Computed values

Crystal, Space group, System, Theory, Remark, Result, experiment
(0 1 0) FeB-type LaSi surface, "Pnma, no. 62", 6.0 Å thick layer, PBE, -, mean distance to the nearest neighbour 2.775 Å; distance between the film's outermost nuclei 4.096 Å; shortest distance between two atoms 2.408 Å, -
Pt2S3Te, "P-3m1, no. 164", -, r2SCAN+D3(BJ), doubtful: the cell and its end members may not have kept one structure, energy of mixing from PtS2 and PtTe2 in the P-3m1 structure 32.20 meV/atom, -
(11-20) CoSi2 surface, "P-3m1, no. 164", 5.6 Å thick layer, LDA, -, work function 4.91 eV, CoSi2 (Fm-3m): work function 4.62 eV (polycrystal)
TaWMoP3, Amm2, "neutral P vacancy (next to 4 Ta and 2 W), 30-atom cell", PBE, -, density of states within about 0.4 eV of the Fermi level 0.466 states/eV per atom, -
monoclinic wolframite NbO4Sc, -, -, SevenNet-0+D3(BJ) (machine-learned potential), -, formation energy -3.09 eV per atom, -
(0 0 1) Pt2Mo-type Ni2V surface, "Immm, no. 71", 11.4 Å thick layer, PW91, -, density of states within about 0.2 eV of the Fermi level 1.256 states/eV per atom, -
InTe, "R3m, no. 160", "atomically thin sheet, 2 layers thick", LDA, -, electron effective mass 0.11 electron masses, -
Mg2PCl, P-6m2, -, MACE-MPA-0 (machine-learned potential), -, formation energy -0.98 eV per atom, -
(10-10) Mg2Sc surface, "P6_3/mmc, no. 194", 8.3 Å thick layer, AM05, -, work function 2.85 eV, -
O6SeTe, "C2, no. 5", "atomically thin sheet, 2 layers thick", PBE+D3(BJ), -, ionization energy 9.10 eV, -
In3GaS4, -, sheet, LDA, doubtful, ionization energy 6.38 eV, -
Al2MnMo3, "P4mm, no. 99", -, PET-OMat-S (machine-learned potential), -, volume 14.6 Å³ per atom, -
(0 1 0) GeO4Sn surface, "P2_12_12, no. 18", 10.2 Å thick layer, PBE, -, calculated smallest direct gap 1.404 eV, -
(11-20) Cd2HgMg2S5 surface, "R3m, no. 160", 8.2 Å thick layer, PBEsol, -, surface energy 0.45 J/m², -
Sc2SeTe2, "P-6m2, no. 187", -, PBE, without LO-TO splitting, highest zone-center phonon 298 cm⁻¹, -
Na2WO4, Fd-3m, -, WC, -, volume 13.7 Å³ per atom, "volume 13.59 Å³/atom (298 K, diffraction)"
HfZrSeTe3, P3m1, "As substituting for Te (site 2 of 6), 1 in 18", PET-MAD-S 1.6 (machine-learned potential), doubtful: it includes the strain energy of another functional's geometry, substitution energy 0.87 eV, -
Bi2Te3, R-3m, "sheet, 2 layers", LDA, -, ionization energy 5.03 eV, Bi2Te3 (R-3m): ionisation energy 5.3 eV (photoemission threshold)
Al2Ga2InP5, "Cm, no. 8", -, PBE, -, formation energy -0.46 eV per atom, -
Nb3V3As2, R32, -, PET-OMAD-S (machine-learned potential), -, bulk modulus 174 GPa, -
S6Se2Sn3Ti, "Cm, no. 8", "neutral point defect V_Sn (next to 5 S and 1 Se), 24-atom supercell", PBE, -, mean outward shift of the defect site's first shell of neighbours -0.148 Å; largest shift of a host atom 1.064 Å, -
CaCu7HfHg3, "Pm, no. 6", -, PET-OMat-S (machine-learned potential), -, shear modulus (Hill average) 29.10 GPa; Young's modulus (Hill average) 78.33 GPa, -
Ir2MoNbSi2, "Pmc2_1, no. 26", -, SevenNet-l3i5 (machine-learned potential), -, shear modulus (Hill average) 63.90 GPa; Young's modulus (Hill average) 174.9 GPa; highest zone-centre vibration of the computed cell 417.2 cm⁻¹; Poisson's ratio (Hill average) 0.368; longitudinal speed of sound in a polycrystal 5.104 km/s; transverse speed of sound in a polycrystal 2.331 km/s, -
NbO8Ti3, "Cmmm, no. 65", "neutral point defect V_Ti (site 2 of 2), 24-atom supercell", r2SCAN, -, density of states within about 0.4 eV of the Fermi level 0.490 states/eV per atom, -